DFT results

compound, space group, system, method, result, lab value
B2 ZrRu, Pm-3m, -, GGA-PBEsol, unit-cell parameter a 3.230 angstrom; density 9.475 g/cm^3; average nearest-neighbor distance ⟨dNN⟩ 2.797 angstrom; mean interatomic distance between zirconium and its 8 nearest neighbouring atoms 2.797 angstrom, a = 3.253 Å (diffraction)
θ-tantalum nitride, -, uniaxial strain ε = +2.25% along [1-100], GGA-PBEsol, unit-cell parameter a 2.969 angstrom; length of lattice vector c 2.862 angstrom; density 15.03 g/cm^3; average nearest-neighbor distance ⟨dNN⟩ 2.216 angstrom; distance from tantalum to the closest atom in its first coordination shell 2.216 angstrom; longest Ta–neighbour distance in the first coordination sphere 2.239 angstrom, "unstrained TaN (WC type, P-6m2): a = 2.936, c = 2.886 Å; unstrained TaN (phase not stated): density = 13.8 g/cm³ (given as specific gravity)"